Within PET-OMAD-S (machine-learned potential), Cd<sub>2</sub>SnHg<sub>3</sub>Te<sub>6</sub> (cadmium tin mercury telluride) (space group Cm, No. 8) is found to have a lowest ω<sub>opt</sub>(Γ) (< 0 if imaginary) of 28.83 1/cm.

Within SevenNet-l3i5 (machine-learned potential), ZrNi<sub>4</sub>S<sub>4</sub> (zirconium nickel sulfide) (space group I-42m, No. 121) is found to have a lowest ω<sub>opt</sub>(Γ) (< 0 if imaginary) of 30.80 1/cm.

CdHgSTe (space group P3m1, No. 156) (biaxial ε<sub>∥</sub> = +0.5%, (11-20) plane) was studied in PET-MAD-S 1.6 (machine-learned potential), where its lowest ω<sub>opt</sub>(Γ) (< 0 if imaginary) equals 27.52 1/cm.

Within AM05, BaMgAuSi<sub>2</sub> (barium magnesium gold silicide) (space group I-4m2, No. 119) is found to have a lowest ω<sub>opt</sub>(Γ) (< 0 if imaginary) of 78.66 1/cm.

Within r2SCAN meta-GGA, alpha-NbO2 (space group I41/a) (at 1.5 GPa) is found to have a lowest ω<sub>opt</sub>(Γ) (< 0 if imaginary) of 70.87 1/cm.

the Ga-Al-Bi compound GaAl<sub>2</sub>Bi<sub>3</sub> (space group P3m1, No. 156) was studied in PET-OMat-S (machine-learned potential), where its lowest ω<sub>opt</sub>(Γ) (< 0 if imaginary) equals 21.05 1/cm.

In<sub>4</sub>CSeS (space group Imma, No. 74) was studied in PET-MAD-S 1.6 (machine-learned potential), where its lowest ω<sub>opt</sub>(Γ) (< 0 if imaginary) equals -95.94 1/cm.

Within PET-MAD-S 1.6 (machine-learned potential), Pt<sub>6</sub>In<sub>8</sub>Si (platinum indium silicide) (space group R-3, No. 148) is found to have a lowest ω<sub>opt</sub>(Γ) (< 0 if imaginary) of 54.03 1/cm.

C<sub>2</sub>H<sub>6</sub>N<sub>10</sub>O<sub>2</sub> (space group P-1, No. 2) (P = 4 GPa) was studied in PET-OMat-S+D3(BJ) (machine-learned potential), where its lowest ω<sub>opt</sub>(Γ) (< 0 if imaginary) equals 97.71 1/cm.

Within PET-OMat-S (machine-learned potential), Ba3Cd2P4 (space group C2/m) is found to have a lowest ω<sub>opt</sub>(Γ) (< 0 if imaginary) of 31.07 1/cm.

Within DFT-LDA, the Ir-Ni-Sn compound Ir<sub>2</sub>NiSn (space group P4/mmm, No. 123) is found to have a lowest ω<sub>opt</sub>(Γ) (< 0 if imaginary) of 93.90 1/cm.

Ag7Cu (space group Cmmm) was studied in r2SCAN meta-GGA, where its lowest ω<sub>opt</sub>(Γ) (< 0 if imaginary) equals 59.38 1/cm.

Li<sub>2</sub>RaSiSe<sub>4</sub> (space group I-42m, No. 121) was studied in PET-MAD-S 1.6 (machine-learned potential), where its lowest ω<sub>opt</sub>(Γ) (< 0 if imaginary) equals 50.24 1/cm.

Within PET-OMat-S (machine-learned potential), LaPtGe<sub>2</sub>Si (space group I4mm, No. 107) is found to have a lowest ω<sub>opt</sub>(Γ) (< 0 if imaginary) of 86.50 1/cm.

Within PET-OMat-S (machine-learned potential), Re3Ge (space group I4/mmm) is found to have a lowest ω<sub>opt</sub>(Γ) (< 0 if imaginary) of -76.45 1/cm.

Ba3CaGe2O8 (space group P-3m1) was studied in rigid-ion Morse (force field), where its lowest ω<sub>opt</sub>(Γ) (< 0 if imaginary) equals 26.38 1/cm.

Within r2SCAN meta-GGA, Na<sub>2</sub>CrO<sub>4</sub> (sodium chromate(VI)) (space group R-3, No. 148) (+1% biaxial (0001) strain at constant perpendicular cell length) is found to have a lowest ω<sub>opt</sub>(Γ) (< 0 if imaginary) of 32.41 1/cm, an average electronic part of the relative permittivity of 2.526, a long-wavelength refractive index n<sub>∞</sub> averaged over polarisation directions of 1.589 and a signed birefringence (n<sub>ε</sub> − n<sub>ω</sub>) of 0.002. Measurements on unstrained Na2CrO4 (Cmcm) find a refractive index of 1.788 (powder, at 589 nm, greatest principal value, grain immersion in white light).

Within N12, Hf2Zr2Al3 (space group P6/mmm) is found to have a lowest ω<sub>opt</sub>(Γ) (< 0 if imaginary) of 123.1 1/cm.

Ag2CdSiSSe3 (space group Cm) was studied in GGA-PBEsol, where its lowest ω<sub>opt</sub>(Γ) (< 0 if imaginary) equals 29.25 1/cm.

Ta3In2Se6 (space group R32) was studied in PET-MAD-S 1.6 (machine-learned potential), where its lowest ω<sub>opt</sub>(Γ) (< 0 if imaginary) equals 21.13 1/cm.

Within PET-OMat-S (machine-learned potential), the Mn-Pt-Pd compound Mn<sub>2</sub>PtPd (space group Pmmm, No. 47) (remark: not the ground state) is found to have a lowest ω<sub>opt</sub>(Γ) (< 0 if imaginary) of 102.0 1/cm.

SrPtH<sub>4</sub> (strontium platinum hydride) (space group Immm, No. 71) was studied in PET-OMat-S (machine-learned potential), where its lowest ω<sub>opt</sub>(Γ) (< 0 if imaginary) equals 76.14 1/cm.

Within GGA-PBEsol, the Y-Co-Mn compound YCoMn (space group Pmma, No. 51) is found to have a lowest ω<sub>opt</sub>(Γ) (< 0 if imaginary) of 103.8 1/cm.

Ba2AlBi5 (space group I4mm) was studied in GGA-PBEsol, where its lowest ω<sub>opt</sub>(Γ) (< 0 if imaginary) equals 25.39 1/cm.